First-principles data

Crystal, Space group, experiment, Functional, Remark, Bulk over shear modulus, Longitudinal sound speed [km/s], Transverse sound speed [km/s], Mean sound speed [km/s], Debye temperature [K], Minimum lattice thermal conductivity [W/(m K)]
Hf₂IrMo, Fm-3m, -, r2SCAN, "metallic, and in good metals electrons carry most of the heat", 2.28, 4.56, 2.40, 2.68, 308, 0.77
O₂Te, C2/c, "O2Te (P41212): transverse speed of sound = 0.617 km/s (slow shear wave); O2Te (P43212): mean speed of sound = 1.907 km/s (single crystal, 303 K); O2Te (amorphous): Debye temperature = 249 K (298 K, from elastic constants, sound velocity); O2Te (tetragonal, P41212): longitudinal speed of sound = 3.512 km/s (298 K, Hill average from single-crystal constants, ultrasonic pulse)", r2SCAN+rVV10, -, 1.47, 3.52, 2.10, 2.33, 279, 0.70
C₄H₈Li₂O₈, P-1, -, r2SCAN+rVV10, -, 2.41, 5.46, 2.82, 3.16, 462, 1.5
Ga₄Rh₅W, P4/mmm, -, r2SCAN, "metallic, and in good metals electrons carry most of the heat", 2.50, 5.48, 2.80, 3.14, 390, 1.1
As₂Ca₄Te, Fd-3m, -, r2SCAN+rVV10, -, 4.06, 4.01, 1.73, 1.95, 178, 0.39
CaSr₅Te₆, C2/m, -, r2SCAN+rVV10, -, 1.57, 3.81, 2.24, 2.48, 223, 0.42
C2H5Cl3O, Pca21, -, r2SCAN+rVV10, -, 2.34, 2.86, 1.49, 1.67, 208, 0.57
Au2ZnBi, P21/m, -, r2SCAN, "metallic, and in good metals electrons carry most of the heat", 4.20, 2.95, 1.25, 1.42, 155, 0.41
Ce2WN4, I4/mmm, -, r2SCAN, -, 1.86, 6.22, 3.48, 3.88, 482, 1.3
La₃O₁₄YZr₄, R-3m, -, r2SCAN, -, 1.89, 7.05, 3.93, 4.38, 540, 1.4
AlGaLa₄Zn₂, R-3m, -, r2SCAN, "metallic, and in good metals electrons carry most of the heat", 1.89, 3.78, 2.11, 2.34, 233, 0.49
ordered BiSb₀.₅As₀.₅, R3m, -, r2SCAN+rVV10, "metallic, and in good metals electrons carry most of the heat", 2.47, 2.46, 1.26, 1.41, 133, 0.28